Computed values

Compound	Symmetry	System	experiment	Method	Remark	Result
Mo4Cr4CN7	No. 156	+2.4% (0001) biaxial strain	-	LDA	doubtful	density of states within about 0.4 eV of the Fermi energy 0.625 states/eV per atom
Si2GeO6	No. 21	+2.4% uniaxial deformation along [100]	-	PBEsol	-	volume per atom 14.8 Å3/atom
CrVO4-type PVO4	Cmcm	spins ferromagnetic	-	PBE	doubtful	density of states within about 0.4 eV of the Fermi energy 0.380 states/eV per atom; spin polarization P close to the Fermi level 100 %
ordered Sn0.125Ge0.125Si0.75	No. 160	-	-	r2SCAN	-	volume per atom 22.1 Å3/atom
HfSn3Se8	P-4m2	at 4 GPa	-	PBE+D3(BJ)	doubtful: the average over energy may be far from the value at the Fermi level itself, and can even change the other way	density of states within about 0.4 eV of the Fermi energy 0.235 states/eV per atom
LuCeSn6	P4/mmm	-	-	PBE	-	spin polarization P close to the Fermi level 38.06 %
ordered Ta1.5Nb1.5RuC2	No. 164	-1% uniaxial deformation along [1-100]	-	MACE-MPA-0 (machine-learned potential)	-	strain energy per atom 1.284 meV/atom; σ_uniaxial (tensile > 0) -3.106 GPa
CoPd3Ge2Si2	No. 99	-	-	PBEsol	-	enthalpy of formation -0.43 eV atom⁻¹
Zn3In2Si3N8	No. 6	-0.5% uniaxial deformation along [100]	-	LDA	-	hole conductivity effective mass (directional harmonic mean) 0.822 m_0
PbSnO2	No. 99	-	-	PBE+D3	-	calculated bandgap energy 0.72 eV
HfPtSe2Te2	-	sheet	-	PBEsol	-	density of states within about 0.2 eV of the Fermi energy 0.187 states/eV per atom
ordered AlP0.75Sb0.25	No. 160	-2% uniaxial deformation along [0001]	-	PET-MAD-S 1.6+D3(BJ) (machine-learned potential)	-	volume per atom 22.0 Å3/atom
RbNaS	No. 129	-	-	PBEsol+D3(BJ)	-	enthalpy of formation -1.23 eV atom⁻¹
cotunnite (PbCl2)	Pnma	+2.4% biaxial strain in the (010) plane	-	PBEsol	doubtful: the k-points may have missed a band edge, or a crossing of bands	electron band mass 0.88 m_0
CSi3O8	C2/m	-	-	r²SCAN+D3(BJ)	-	volume per atom 7.5 Å3/atom
HfSiO4	P-4m2	at 5 GPa	-	PBE0@PBE	-	calculated minimum direct band gap 4.850 eV
moissanite-6H (silicon carbide)	-	P63mc starting geometry	Debye temperature 1200 K (6H, 300 K); SiC (phase not stated): transverse speed of sound 7700 m/s (ceramic, hot-pressed)	PBE+D3	-	polycrystalline shear wave velocity 7.782 km s⁻¹; Debye temperature from elastic constants 1168 K
ordered In0.5Ga0.5Se	No. 160	+1.5% uniaxial deformation along [1-100]	-	r²SCAN+D3(BJ)	-	volume per atom 27.0 Å3/atom
InBNP	R3m	-	-	PBEsol	-	lattice parameter a 3.358 angstrom; unit cell dimension c 16.87 angstrom; theoretical density 5.159 g cm⁻³; average nearest-neighbor distance 1.809 angstrom
SiGa	No. 216	-	-	LDA	-	calculated bandgap energy 0.00 eV
HfTi3O8	P-42m	-	-	optB88-vdW	-	hole conductivity effective mass (directional harmonic mean) 1.575 m_0
PtCuAl4	Cmmm	at 6 GPa	-	r2SCAN	-	largest Pt–ligand distance in the first coordination shell 2.826 angstrom; change in cell volume -4.462 %
SiO2	C2/c	+1.6% biaxial strain in the (010) plane	unstrained SiO2 (C2/c): volume 17.22 Å³/atom (diffraction)	AM05	-	volume per atom 16.4 Å3/atom
ordered AlP0.5As0.5	No. 156	+3.6% shear deformation between [1-100] and [0001]	-	LDA	doubtful	electron band mass 0.31 m_0